AsBrNaY [#160], biaxial ε_∥ = -2%, (0001) plane / GW (G0W0@PBEsol) / calculated electronic band gap 2.66 eV
AlAsB3N3 [#25] / optB88-vdW / calculated electronic band gap 0.88 eV
O2Ti [#180] / HSEsol / calculated electronic band gap 4.89 eV; vs lab value: O2Ti (anatase, I41/amd): band gap = 3.2 eV (bulk value)
InN2Y [#164], under 8 GPa pressure / HSE06@PBE / calculated electronic band gap 1.89 eV
B2N3Sb [#42], at the lattice parameters of AlB2N3 / rev-vdW-DF2 / calculated electronic band gap 0.00 eV
NaLiNb2O6 [R3], +2% biaxial strain in the (11-20) plane / GGA-PBE / calculated electronic band gap 3.07 eV
CuPt-ordered AlAs2Ga / r²SCAN / calculated electronic band gap 1.35 eV
Ge3Si13 [Cm], +2% uniaxial strain along [100], other dimensions held / rev-vdW-DF2 / calculated electronic band gap 0.45 eV
Ba2ZrPbO6 [P4/mmm], +3% biaxial strain in the (001) plane / GGA-PBE (remark: doubtful: the gap is so narrow that the bands may be crossed or inverted) / calculated electronic band gap 0.07 eV
zinc-blende ZnSe [F-43m] / GW (G0W0@PBE) / calculated electronic band gap 2.37 eV; vs lab value: band gap = 2.7 eV (p-type)
MoN2Ti [#123] / LAK / calculated electronic band gap 0.00 eV
Cl2V [#12], +4.5% shear deformation between [010] and [001] / LDA / calculated electronic band gap 0.87 eV
CuAu-ordered GaAlN2 [P-4m2], -3% uniaxial strain along [001] / GW (G0W0@PBE) / calculated electronic band gap 4.41 eV
2H-Se2W, under 2 GPa pressure / GW (G0W0@PBE) / calculated electronic band gap 1.09 eV; vs lab value: Se2W (2H, P63/mmc) at ambient pressure: band gap = 1.2 eV (bulk, indirect)
H4Pt [#109], ε_biax = +2% in the (001) plane, all other strains zero / GW (G0W0@PBE) / calculated electronic band gap 3.70 eV
Mg2Pt3O8 [R-3m], +3% biaxial strain in the (10-10) plane, other dimensions held / GGA-PBEsol / calculated electronic band gap 1.65 eV
GeN8Si2Sn3 [#5] / GGA-PBEsol / calculated electronic band gap 1.06 eV
ZrCl4 [P2/c], +0.75% shear strain between [010] and [001] / HSE06@PBE / calculated electronic band gap 5.17 eV
K2S3 [Cmc21], +1.5% biaxial strain in the (001) plane / r2SCAN+D3(BJ)-ATM / calculated electronic band gap 1.59 eV
GeO6Si2 [#21], uniaxial [100] strain of +2.4% / GGA-PBEsol / calculated electronic band gap 4.54 eV
Sb2Se2Te [#166] / r2SCAN+rVV10 / calculated electronic band gap 0.35 eV
C15b HfNi5, +3% shear deformation between [110] and [001] / GGA-PBEsol / calculated electronic band gap 0.00 eV
HgPbSe2 [#187] / PBEsol0 / calculated electronic band gap 0.72 eV
CO2 [#15] / HSE06@PBE / calculated electronic band gap 9.20 eV
B2NP [#160] / GGA-PBE / calculated electronic band gap 0.23 eV
HfO6Sn2Zr [#225], at the lattice parameters of Sn2HfTiO6 / GGA-PBE / calculated electronic band gap 1.68 eV
Ru3Ir5 [Amm2], +1.2% biaxial strain in the (001) plane / GGA-PBEsol / calculated electronic band gap 0.00 eV
YAl2 [Fd-3m], on the lattice of CaAl2 / AM05 / calculated electronic band gap 0.00 eV; vs lab value: unstrained YAl2 (Fd-3m): band gap = 0 eV (a metal, no gap)
Cu3BiS3 [P212121], -3.6% biaxial strain in the (100) plane, other dimensions held / HSE / calculated electronic band gap 1.26 eV; vs lab value: unstrained Cu3BiS3 (P212121): optical gap = 1.4 eV (direct forbidden Tauc fit, optical absorption)
PbNaO2 [P4/mmm] / revPBE / calculated electronic band gap 0.00 eV
Be2C [Fm-3m], -0.75% uniaxial strain along [111] / HSE06@PBE / calculated electronic band gap 1.90 eV
PbRuS4 [#65] / vdW-DF-cx / calculated electronic band gap 0.00 eV